First-principles data

revTPSS run on L12 InAg3, +1.5% biaxial strain in the (110) plane finished: V/N = 18.0 Å3/atom [experimental value: unstrained InAg3 (Pm-3m): volume = 17.79 Å³/atom (diffraction)]
PBE run on AlGaSc2N4 (P3m1), -3% biaxial strain in the (0001) plane finished: calculated minimum direct energy gap = 3.035 eV